{"formula": "zinc-blende aluminum nitride (110)", "case": "10.8 Å film", "xc": "DFT-r2SCAN", "ionization energy [eV]": 5.81, "experiment": "AlN (P63mc): ionisation energy = 9.5 eV (air-exposed epitaxial film, unchanged after sputter and anneal, synchrotron ARUPS)"}
{"formula": "ordered Sb2Se1.5Te1.5", "sg": "Cm", "case": "2D form, 1 layer", "xc": "DFT (LDA)", "remark": "doubtful", "ionization energy [eV]": 5.13}
{"formula": "antimony selenide", "case": "2D form", "xc": "optB88-vdW", "ionization energy [eV]": 5.70}
{"formula": "tungsten ditelluride", "case": "2D form", "xc": "DFT-PBEsol", "ionization energy [eV]": 4.87}
{"formula": "TiO2", "case": "(100) film, about 12 Å thick, with S for the outermost O", "xc": "DFT-PBEsol", "ionization energy [eV]": 6.93}
{"formula": "tantalum pentoxide (010)", "sg": "Cmmm", "case": "19.5 Å film", "xc": "BLYP", "ionization energy [eV]": 5.43}
{"formula": "ordered Sn0.5Ge0.5Sb2Se4", "sg": "Cm", "case": "2D form, 1 layer", "xc": "PBE+D3(BJ)", "remark": "doubtful", "ionization energy [eV]": 5.46}
{"formula": "ferroelectric lithium tantalate (11-20)", "sg": "R3c", "case": "10.3 Å film", "xc": "RPBE", "ionization energy [eV]": 6.46}
{"formula": "rubidium trisulfide (100)", "sg": "Cmc21", "case": "3.7 Å film", "xc": "DFT-PBEsol", "ionization energy [eV]": 4.55}
{"formula": "Hf3SnS6Se2", "case": "2D form", "xc": "DFT-r2SCAN", "ionization energy [eV]": 6.49}
{"formula": "ordered BiSbSe0.5Te2.5", "sg": "Cm", "case": "2D form, 1 layer", "xc": "optB86b-vdW", "remark": "doubtful", "ionization energy [eV]": 5.24}
{"formula": "Sn2BiNbO6", "sg": "R3", "case": "2D form, 2 layers", "xc": "rev-vdW-DF2", "remark": "doubtful", "ionization energy [eV]": 5.25}
{"formula": "keatite (silica)", "case": "(001) surface, 9.1 Å film", "xc": "PBE0@PBE", "ionization energy [eV]": 9.66, "experiment": "SiO2 (amorphous): ionisation energy = 9.4 eV"}
{"formula": "CsCl-type rubidium iodide (110)", "case": "18.5 Å film", "xc": "DFT-HSE06", "ionization energy [eV]": 5.63, "experiment": "RbI (Fm-3m): ionisation energy = 7.3 eV (photoemission threshold)"}
{"formula": "SnSSe", "sg": "P2/m", "case": "2D form, 5 layers", "xc": "PBE0", "ionization energy [eV]": 6.95}
{"formula": "InGaAlAs3 (010)", "sg": "Imm2", "case": "8.3 Å film", "xc": "DFT-PBE", "ionization energy [eV]": 5.01}
{"formula": "ordered Ga0.8Al0.2P0.8As0.2 (100)", "sg": "Imm2", "case": "3.9 Å film", "xc": "MS2", "ionization energy [eV]": 5.65}
{"formula": "ordered PtPdSe2Te0.5S1.5", "case": "2D form", "xc": "PBE0@PBE", "remark": "doubtful", "ionization energy [eV]": 6.45}
{"formula": "ordered PbTe0.5S0.5 (11-20)", "sg": "R-3m", "case": "8.7 Å film", "xc": "DFT (LDA)", "ionization energy [eV]": 4.88}
{"formula": "zinc-blende Sn0.5Ge0.5 (110)", "case": "8.6 Å film, hydrogen-capped", "xc": "PBE+D3(BJ)", "ionization energy [eV]": 4.48}
{"formula": "antimony oxybromide", "sg": "P4/nmm", "case": "2D form, 2 layers", "xc": "PBE+rVV10L", "ionization energy [eV]": 6.63}
{"formula": "wurtzite GaN", "sg": "P63mc", "case": "(10-10) surface, 11.2 Å film", "xc": "DFT-PBE", "ionization energy [eV]": 5.65, "experiment": "GaN (P63mc): ionisation energy = 7.5 eV (p-type; sum of electron affinity and band gap)"}
{"formula": "Bi3SbSe2Te4", "sg": "Cm", "case": "sheet, 1 layer", "xc": "HSEsol", "remark": "doubtful", "ionization energy [eV]": 6.14}
{"formula": "NbS2Br2", "sg": "P-1", "case": "2D form, 2 layers", "xc": "DFT (LDA)", "ionization energy [eV]": 5.75}
{"formula": "InGaAlSb3 (100)", "sg": "Imm2", "case": "8.9 Å film", "xc": "HSE06@PBE", "ionization energy [eV]": 4.87}
{"formula": "Zn2PBr", "sg": "R3m", "case": "2D form, 4 layers", "xc": "DFT-r2SCAN", "remark": "doubtful", "ionization energy [eV]": 3.91}
{"formula": "ordered Hf0.5Zr0.5O2 (010)", "sg": "Pmmn", "case": "3.6 Å film", "xc": "HSE03", "ionization energy [eV]": 7.11}
{"formula": "2H-silicon carbide (10-10)", "case": "10.7 Å film, hydrogen-capped", "xc": "HSE06@PBE", "ionization energy [eV]": 5.56}
{"formula": "ordered In0.2Ga0.6Al0.2P (11-20)", "sg": "R3m", "case": "7.8 Å film", "xc": "DFT (LDA)", "ionization energy [eV]": 5.61}
{"formula": "β-gallium selenide", "sg": "P63/mmc", "case": "2D form, 1 layer", "xc": "PBE0@PBE", "ionization energy [eV]": 6.65, "experiment": "GaSe (phase not stated): ionisation energy = 5.4 eV"}
{"formula": "BiSbTe3", "sg": "C2/m", "case": "sheet, 2 layers", "xc": "PBE0@PBE", "ionization energy [eV]": 5.16}
{"formula": "rock-salt tin selenide (001)", "case": "11.9 Å film", "xc": "DFT-HSE06", "ionization energy [eV]": 4.17, "experiment": "SnSe (orthorhombic (GeS-type, Pnma)): ionisation energy = 4.92 eV ((100) face, XPS secondary cut-off)"}